{"compound": "Cu2AuVSe4", "space_group": "P31", "method": "DFT (r2SCAN)", "volume [Å³ per atom]": 23}
{"compound": "BaY4Si5O17", "space_group": "P21/m", "method": "hybrid DFT (HSE06)", "calculated energy gap [eV]": 6.7}
{"compound": "Be2Si2C3", "space_group": "I-4m2", "method": "DD-RSH-CAM", "calculated energy gap [eV]": 1.6}
{"compound": "CsRb2TaTe4", "space_group": "Pnma", "method": "hybrid DFT (HSE06)", "calculated smallest direct band-gap energy E_g,dir [eV]": 2.21}
{"compound": "Rb2WO3(TeO3)", "space_group": "P-43m", "method": "DFT (r2SCAN)", "calculated smallest direct band-gap energy E_g,dir [eV]": 3.70, "calculated band gap in the presence of spin-orbit coupling [eV]": 3.42}
{"compound": "Y3Au3Sb4", "space_group": "I-43d", "system": "temperature: 300", "method": "derived from AMSET without the carriers' screening of phonons (r2SCAN's bands fitted to HSE06's, with spin-orbit coupling), and from the phonons' Boltzmann equation (r2SCAN+rVV10)", "p-type zT_max at 600 K with κ_lat extrapolated from 300 K": 2.15}
{"compound": "Cu2Au", "space_group": "Cmmm", "method": "r2SCAN, from the Fermi surface", "average plasma frequency [eV]": 7.78}
{"compound": "Ni3(BO3)2", "space_group": "P6/m", "system": "spin-paired calculation", "method": "r2SCAN+U", "calculated smallest direct band-gap energy E_g,dir [eV]": 1.35}
{"compound": "MgTe", "space_group": "P63/mmc", "method": "r2SCAN+rVV10", "heat of formation [eV atom⁻¹]": -1.0, "measured": "MgTe (wurtzite (B4), P63mc): formation enthalpy -208 kJ/mol (298 K)"}
{"compound": "TiZn3Si", "space_group": "P4/nmm", "method": "DFT (r2SCAN)", "total magnetic moment per atom [Bohr magnetons per atom]": 0.0}
{"compound": "Li2BaSiSe4", "space_group": "I-42m", "system": "temperature: 300, bands: hse06, carriers: holes, doping: 19", "method": "derived from HSE06 and from r2SCAN's bands fitted to HSE06's (with spin-orbit coupling)", "calculated band gap in the presence of spin-orbit coupling [eV]": 2.81, "measured": "band gap 2.47 eV (tetragonal)"}
{"compound": "FePtO2", "space_group": "R-3m", "method": "r2SCAN+U, with independent particles", "Im(ñ) of the film at 365 nm": 2.15, "film refractive index at 365 nm": 2.16}
{"compound": "LaNb3O6", "space_group": "P6322", "method": "r2SCANh", "total (electronic + ionic) dielectric constant": 14}
{"compound": "GeNb2O6", "space_group": "Cc", "method": "r2SCANh", "total (electronic + ionic) dielectric constant": 36}
{"compound": "(100) MgCdAs4 surface", "space_group": "F222", "method": "r2SCAN+rVV10", "remark": "may be polar", "specific surface energy [J/m^2]": 1.0}
{"compound": "CaBi2O4", "space_group": "P-1", "method": "Meep, on r2SCAN with the gap of HSE06", "wire grid polarizer contrast ratio at 193 nm [dB]": 46.8, "193 nm transmittance as a wire-grid polarizer [%]": 27}
{"compound": "HfZrAlSi", "space_group": "Amm2", "method": "DFT-PBEsol", "B_0 [GPa]": 135}
{"compound": "cubic GeTe", "method": "HSEsol", "volume [Å³ per atom]": 26, "measured": "volume 26.81 Å³/atom (diffraction)"}
{"compound": "Ge3SiO8", "space_group": "Cmmm", "system": "pair: Ge Si", "method": "a learned potential, in random cells that it relaxed and DFT didn't", "chemical ordering energy from an ML potential on its own optimized structures, without DFT reoptimization [meV/atom]": 2}
{"compound": "Na5Nd4Ge4O16F", "space_group": "I-4", "method": "DFT (r2SCAN)", "D_calc [g/cm³]": 5.06, "energy relative to competing phases [meV/atom]": 4}
{"compound": "Ti3O3N2", "space_group": "Cmcm", "method": "hybrid DFT (HSE06)", "total magnetic moment per atom [Bohr magnetons per atom]": 0.0}
{"compound": "KFe2P2", "space_group": "I4/mmm", "system": "double counting: fixed, bands: r2scan, kelvin: 600", "method": "r2SCAN+DMFT at 600 K with a fixed double counting", "relative change in ρ at one-tenth of the assumed scattering rate [%]": 56}
{"compound": "Ga4SiTe4", "space_group": "I-4", "method": "HSEsol", "calculated energy gap [eV]": 1.6}
{"compound": "ZrMnCo2As2", "space_group": "I-42d", "method": "DFT (r2SCAN)", "elastic shear modulus [GPa]": 72, "Young modulus [GPa]": 185}